At the PBEsol level, chalcopyrite LiInTe2 (space group I-42d) shows a cell volume per atom of 32.4 A^3/atom.

At the PBEsol level, Ag2BiGaS4 (space group I-42m, no. 121) (on the lattice of Ag2InGaS4) shows a calculated energy gap of 0.53 eV.

At the MACE-MPA-0 (machine-learned potential) level, FeCu3C6N6 (space group P-31m, no. 162) shows a cell volume per atom of 15.0 A^3/atom.

According to PBEsol, Sc2SbS (space group R-3m) (on the lattice of Sc2BiS) has a stiffness matrix element C13 of 57.44 GPa, a stiffness matrix element C33 of 132.0 GPa, a stiffness matrix element C44 of 61.53 GPa, an isotropic Poisson ratio (VRH) of 0.249, a polycrystalline P-wave velocity of 5.349 km/s and a transverse acoustic velocity vT in polycrystalline form of 3.093 km/s.

According to HSE06, Cr2TaHfC4 (space group P2/m, no. 10) (remark: not the ground state) has a magnetic moment of 0.61 μ_B/atom.

According to PBEsol, ZrIn3 (space group I4/mmm) has a density of states within about 0.2 eV of the Fermi energy of 0.356 states/eV per atom, a ⟨vF⟩ of 6.293 10⁵ m/s, a Voigt–Reuss–Hill shear modulus of 55.13 GPa, a Young's modulus E in the Hill approximation of 136.8 GPa, a stiffness matrix element C11 of 145.9 GPa and a stiffness matrix element C12 of 80.58 GPa.

At the PET-OMat-S (machine-learned potential) level, Hf5Ag3 (space group P4/mmm, no. 123) shows a cell volume per atom of 20.5 A^3/atom.

At the r²SCAN level, HfTaCN (space group P3m1, no. 156) shows a cell volume per atom of 11.9 A^3/atom.

According to r²SCAN-L, BaAs3 (space group C2/m, no. 12) (+2% uniaxial strain along [001]) has a density of states within about 0.2 eV of the Fermi energy of 0.066 states/eV per atom.

At the PET-MAD-S 1.6 (machine-learned potential) level, HfAl2Ta6C6 (space group Immm, no. 71) (remark: without LO-TO splitting) shows a top zone-centre optical mode of 741 cm-1.

At the HSE06 level, Zn2LiGaSe4 (space group Amm2, no. 38) shows a calculated Eg^dir of 1.201 eV and an optical transition energy (median) of 6.447 eV.

At the r²SCAN level, Ag2SrO2 (space group P-3m1, no. 164) shows a cell volume per atom of 15.9 A^3/atom.

According to SevenNet-l3i5 (machine-learned potential), Rh8Ni (space group I4/mmm, no. 139) has a stiffness matrix element C44 of 145.6 GPa, an isotropic Poisson ratio (VRH) of 0.337, a polycrystalline P-wave velocity of 5.925 km/s, a transverse acoustic velocity vT in polycrystalline form of 2.938 km/s and a θD from elastic constants of 407.9 K.

According to PET-OMat-S (machine-learned potential), CsCl-type CuZr (remark: without LO-TO splitting) has a top zone-centre optical mode of 156 cm-1.

At the PBEsol level, Cs2MoI6 (space group P-3m1, no. 164) shows a density of 5.209 g/cm³, a mean nearest-neighbour distance of 3.004 Å, an a-axis lattice constant of 7.918 Å, a lattice constant c of 6.594 Å and a Mo-site bond length averaged over the 6 nearest neighbours of 2.742 Å.

At the PBEsol level, Fe3In (space group Fm-3m, no. 225) shows a magnetic moment of 1.68 μ_B/atom.

According to PET-OMat-S (machine-learned potential), L12 FePd3 (space group Pm-3m) (-2.4% uniaxial strain along [110], other dimensions held) has an energy difference ΔE with respect to the unstrained lattice of 6.855 meV/atom and an axial stress under uniaxial loading (tensile positive) of -6.459 GPa.

According to HSE06, Hf6AlGaN (space group F-43m) has a density of states within about 0.2 eV of the Fermi energy of 0.616 states/eV per atom.

At the HSE06 level, SrZrN2 (space group I-42d, no. 122) (at 3 GPa) shows an average electron effective mass of 0.56 m_0.

At the PBEsol level, AgInTe2 (space group Amm2) shows a cell volume per atom of 33.2 A^3/atom. Experiment gives AgInTe2 (I-42d) a volume of 33.02 Å³/atom (diffraction).

At the HISS level, SrMgAl3 (space group I-4m2, no. 119) shows a stiffness matrix element C33 of 116.4 GPa, a stiffness matrix element C44 of 50.49 GPa, an isotropic Poisson ratio (VRH) of 0.184, a polycrystalline P-wave velocity of 6.267 km/s, a transverse acoustic velocity vT in polycrystalline form of 3.898 km/s and a θD from elastic constants of 446.6 K.

According to HSE06, Ti3FeO6 (space group Cmc21, no. 36) (remark: doubtful) has a largest local magnetic moment (spin contribution) of 3.533 μ_B.

At the MACE-MPA-0 (machine-learned potential) level, In3Ga2P5 (space group R-3m, no. 166) shows a ΔEf of -0.02 eV atom⁻¹.

According to HSE06, Ir8Ag (space group I4/mmm, no. 139) has a calculated energy gap of 0.00 eV.

At the HSE12 level, PuNTe (space group P4/nmm) (+3% biaxial strain in the (001) plane, other dimensions held) shows a magnetic moment of 1.15 μ_B/atom.

At the r²SCAN+SOC level, RbTaO3 (space group Pm-3m) (remark: doubtful) shows a harmonic average of the effective mass of holes over crystal directions of 1.451 m_0.

At the HSE06 level, Fe3CoPtNi7 (space group Pmmm, no. 47) (+1% biaxial strain in the (001) plane) shows a cell volume per atom of 11.8 A^3/atom.

According to PBEsol, Ba3In2O6 (space group I4/mmm, no. 139) (-0.75% uniaxial strain along [100]) has an average electron effective mass of 0.31 m_0.

According to PET-OMat-S (machine-learned potential), RuCu11 (space group C2/m, no. 12) has a K0 of 151 GPa.

At the HSE06 level, TlIn4I5 (space group R-3m, no. 166) (remark: doubtful) shows an average electron effective mass of 0.29 m_0.

At the r²SCAN level, β-Mg2SiO4 shows a longest center-to-vertex distance in the O coordination polyhedron of 2.027 Å.

According to r²SCAN, ZrCo3Al2 (space group P4/mmm, no. 123) has a cell volume per atom of 12.8 A^3/atom.